PbSnO2 in P4mm, +3.6% biaxial strain in the (001) plane, other dimensions held; DFT-LDA; energy difference ΔE with respect to the unstrained lattice 23.27 meV atom⁻¹; ⟨σ∥⟩ (tension positive) 5.638 GPa
V2H in C2/m; DFT (PBE); density of electronic states g(E) within roughly 0.2 eV on either side of the Fermi level 0.745 states/eV per atom; mean Fermi velocity ⟨vF⟩ 3.265 10⁵ m/s
BaPbTi2O6 in Pmm2, +1.6% biaxial strain in the (010) plane; GW (G₀W₀@PBE); calculated lowest direct band-gap energy E_dir 3.928 eV
ordered Mg2Si0.5Ge0.5 in R-3m, -0.8% (0001) biaxial strain; DFT (PBE) (remark: without LO-TO splitting); top zone-centre optical mode 282 cm^-1
ordered Ga0.5Al1.5O3 in R3; PBE0@PBE; calculated lowest direct band-gap energy E_dir 7.086 eV; vs measured: Ga0.5Al1.5O3 (alloy, R-3c): band gap 7.88 eV (film, XPS energy-loss onset)
ordered Cs0.75Rb0.25F in Cmmm, ε_[100] = -0.75%, uniaxial; DFT (PBE); average volume per atom 27.4 Å³/atom
La1 O6 Sr1 Tl1 W1 in F-43m, same cell size and shape as KSrLaWO6; revPBE; orientationally averaged effective hole mass (harmonic average) 0.990 m0
Hf2ZrCr2N5 in I4/mmm; DFT (PBE); enthalpy of formation -1.20 eV/atom
Pb2HfTiO6 in P4/mmm; DFT (PBEsol) (remark: doubtful); enthalpy of formation -2.50 eV/atom
Ge1 N4 Si2 in Cc, -1.5% (001) biaxial strain; mBJ; effective mass of electrons 0.49 m0
Al1 As1 In2 Sb2 in P3m1, under 2 GPa pressure; PBE0; calculated band-gap energy 0.84 eV
Ge1 O6 Si2 in C222, under 3 GPa pressure; DFT (PBEsol); a-axis lattice constant 5.105 angstrom; b-axis lattice constant 8.928 angstrom; c lattice constant 5.644 angstrom; crystal density 2.902 g cm⁻³; average nearest-neighbor distance ⟨dNN⟩ 1.622 angstrom; mean bond length between the Ge site and its 4 nearest neighbours 1.723 angstrom
Ge1 Si2 in P3m1, -3% strain along the [0001] axis, no transverse cell relaxation; Tersoff (force field); energy difference ΔE with respect to the unstrained lattice 11.04 meV atom⁻¹; applied uniaxial stress (σ > 0 for tension) -5.746 GPa
Cu4In3AlO8 in P2/m; WC; effective mass of electrons 0.47 m0
ordered In0.6Ga0.2Al0.2P in Imm2, shear strain of +3.6% between the [100] and [010] directions; SevenNet-0 (machine-learned potential); energy difference ΔE with respect to the unstrained lattice 2.381 meV atom⁻¹; shearing stress 0.882 GPa
ordered Cd0.25Mg0.75S in P3m1; DFT (PBEsol); enthalpy of formation -1.22 eV/atom
Ru3Ir2Co in C2/m; PET-OMat-S (machine-learned potential); compression modulus 275 GPa
CdI2-type NiO2, -1.5% (0001) biaxial strain; r²SCAN+rVV10; energy difference ΔE with respect to the unstrained lattice 6.593 meV atom⁻¹; ⟨σ∥⟩ (tension positive) -7.431 GPa
CoIrCl6 (cobalt iridium chloride), ultrathin sheet, +1.5% equibiaxial in-plane strain; HSE03; IP 7.34 eV
NbWTe4 (niobium tungsten telluride), ultrathin sheet; DFT (PBEsol); density of electronic states g(E) within roughly 0.2 eV on either side of the Fermi level 0.677 states/eV per atom
AlCu intermetallic in Pm-3m, relaxed from P4/mmm; DFT (PBEsol); crystal density 5.808 g cm⁻³; average nearest-neighbor distance ⟨dNN⟩ 2.562 angstrom; a-axis lattice constant 2.958 angstrom; shortest distance between copper and a neighbouring atom 2.562 angstrom; vs measured: AlCu (η, C2/m): density 5.31 g/cm³
CdCuO2 (cadmium copper oxide) in R3m, ε_[0001] = -0.5%, uniaxial; DFT-LDA; density of electronic states g(E) within roughly 0.2 eV on either side of the Fermi level 0.842 states/eV per atom; mean Fermi velocity ⟨vF⟩ 1.854 10⁵ m/s; largest local magnetic moment (spin contribution) 0.000 μB
ordered GeSe0.5Te0.5 in P4/mmm; DFT (PBEsol); average volume per atom 23.6 Å³/atom
Ge3 O4 Se2 in C2; DFT-LDA; orientationally averaged effective hole mass (harmonic average) 1.518 m0